Calculated properties

Q: What does r2SCAN give for a (11-20) slab of As1 Ba1 Tl1 (P3m1, no. 156) (slab thickness = 9.2 Å)?
A: The ⟨d_NN⟩ is 2.982 Å, the film thickness t from the outermost nuclear positions is 7.179 Å and the minimum distance between any two atoms is 2.820 Å.

Q: What does TPSS give for Al1 Ba4 Ga1 O2 Sr2 (I4/mmm, no. 139)?
A: The theoretical bandgap energy is 0.0 eV.

Task: estimate the PBEsol result for a neutral missing Tm atom in In1 Ni4 Tm1 (F-43m, no. 216) (24-atom supercell).
Answer: mean outward relaxation of the nearest neighbours around the defect -0.074 Å and largest host-atom relaxation distance 0.406 Å

Task: estimate the PBEsol result for H6 K2 Pd1 (Fm-3m, no. 225).
Answer: K_0 17 GPa

Task: estimate the GAM result for Hf2CuAuZn8 (Immm).
Answer: mean density of states in a window of roughly ±0.4 eV centred on E_F 0.360 states/eV per atom

Q: What does HSE06 give for a Sc atom occupying a Mg lattice site in Bi2 Fe1 Mg1 O6 (R3, no. 146) (1-in-4 replacement)?
A: The total magnetic moment per cell is 17 μB and the largest local magnetic moment (spin contribution) is 4.193 μB.

Q: What does r2SCAN+SOC give for Al1 Cd1 Pt4 Zn2 (Amm2, no. 38) (remark: doubtful)?
A: The mean density of states in a window of roughly ±0.4 eV centred on E_F is 0.228 states/eV per atom.

Task: estimate the PBEsol result for Ga1 Ni2 Pt1 (I-4m2, no. 119).
Answer: mean atomic volume 12 Å³ per atom

As measured, Fe1 Si2 (P4/mmm) has a volume of 12.47 Å³/atom (diffraction).
Task: estimate the PET-OMat-S (machine-learned potential) result for Fe1 Si2 (P42/mnm, no. 136).
Answer: mean atomic volume 15 Å³ per atom

Task: estimate the AM05 result for a neutral missing Ta atom (site 1 of 2) in Hf1 O8 Ta2 Ti1 (Cm, no. 8) (36-atom supercell).
Answer: mean density of states in a window of roughly ±0.4 eV centred on E_F 0.161 states/eV per atom

Q: What does r2SCAN0 give for Br2 Cs2 F2 I2 Ru1 (Fmmm, no. 69)?
A: The theoretical bandgap energy is 2.8 eV.

Q: What does r2SCAN give for the (11-20) surface of KSmS2 (R-3m) (4.1 Å film)?
A: The surface energy is 0.5 J m⁻².

Q: What does r2SCAN give for a (110) slab of Hf1 La1 Rh2 (P4/mmm, no. 123) (slab thickness = 4.6 Å)?
A: The surface energy is 1.1 J m⁻².

Q: What does r2SCAN give for a Zn atom occupying a Cu lattice site (next to 3 In and 6 Y) in Cu1 In1 Y1 (P31m, no. 157) (1-in-9 replacement)?
A: The mean dopant-site bond length (CN = 9) is 2.969 Å and the lattice volume change on a per-atom basis is 0.726 %.

Q: What does PBEsol give for a (110) slab of N4 V1 Zr4 (I4/m, no. 87) (slab thickness = 9.8 Å)?
A: The mean density of states in a window of roughly ±0.2 eV centred on E_F is 0.451 states/eV per atom.

Task: estimate the PBEsol result for a (100)-cut slab of Ag5 Al3 (thickness ≈ 9 Å, indexed as {103} in the underlying tetragonal cell).
Answer: mean density of states in a window of roughly ±0.2 eV centred on E_F 0.338 states/eV per atom

Q: What does BLYP give for Co1 Ti4 (I4/m, no. 87) (remark: doubtful: it includes the strain energy of another functional's geometry)?
A: The formation energy per atom is -0.2 eV atom⁻¹.

Task: estimate the HSE06 result for Al2 Co1 (Fm-3m, no. 225).
Answer: theoretical bandgap energy 0.0 eV

Task: estimate the HSE06 result for a Ni atom occupying an Au lattice site in Au2 Ba1 Mg2 (I4/mmm, no. 139) (1-in-10 replacement).
Answer: mean density of states in a window of roughly ±0.4 eV centred on E_F 0.440 states/eV per atom

Experimentally, SrSnO3 (Pnma) has a volume of 13.07 Å³/atom (diffraction).
Task: estimate the mBEEF result for cubic SrSnO3 (Pm-3m).
Answer: mean atomic volume 14 Å³ per atom

Q: What does HSE06 give for a (11-20) slab of Ag1 Co2 Cu1 (R-3m, no. 166) (slab thickness = 5.2 Å)?
A: The theoretical bandgap energy is 0.0 eV.

Task: estimate the r2SCAN result for a neutral Zn self-interstitial in Ag6 Ga1 Zn1 (P4/mmm, no. 123) (32-atom supercell).
Answer: mean density of states in a window of roughly ±0.4 eV centred on E_F 0.270 states/eV per atom

Task: estimate the optB88-vdW result for a Ga atom occupying a Sn lattice site in Li2 Se3 Sn2 (P-1, no. 2) (1-in-10 replacement) (remark: doubtful: it includes the strain energy of another functional's geometry).
Answer: substitutional energy 0.6 eV

Q: What does HSE06 give for a (110) slab of Rh1 Ru1 Ti2 (Fm-3m, no. 225) (slab thickness = 4.3 Å)?
A: The theoretical bandgap energy is 0.0 eV.

Task: estimate the SCAN+rVV10 result for S substituting for Br in a sheet of LaBrI2 (1 in 8).
Answer: E_vac − E_CBM 5.7 eV

Q: What does r2SCAN give for Ag3 Al2 Li1 Se8 Sr2 (P2, no. 3) (remark: doubtful: it includes the strain energy of another functional's geometry)?
A: The formation energy referenced to the I222 phases of SrAg2AlSe4 and SrLi2AlSe4 is -12.38 meV per atom.

Task: estimate the HSE06 result for a (010) slab of Hg1 Mg2 S3 (Fdd2, no. 43) (slab thickness = 12.1 Å).
Answer: ⟨d_NN⟩ 2.425 Å, film thickness t from the outermost nuclear positions 10.32 Å and minimum distance between any two atoms 2.365 Å

Task: estimate the PBEsol result for the (11-20) surface of TaMo6 (R-3) (11.8 Å film).
Answer: mean density of states in a window of roughly ±0.2 eV centred on E_F 0.811 states/eV per atom

Q: What does MACE-MPA-0 (machine-learned potential) give for TiCrC (R3m) (remark: without LO-TO splitting)?
A: The highest Γ-point phonon frequency is 519 cm^-1.

Task: estimate the PBEsol+DMFT result for Co1 Ni1 Te2 Y6 (Pm, no. 6).
Answer: theoretical bandgap energy 0.0 eV

Task: estimate the HSE06 result for a (100) slab of Au2 S4 Sn1 Sr1 (I222, no. 23) (slab thickness = 9.7 Å).
Answer: E_vac − E_CBM 3.7 eV

Q: What does r2SCAN give for a neutral missing Cu atom (site 1 of 2) in Cu3 S4 Ti1 (I-42m, no. 121) (vs. pure elements, 32 atoms/cell)?
A: The formation enthalpy is 1.5 eV.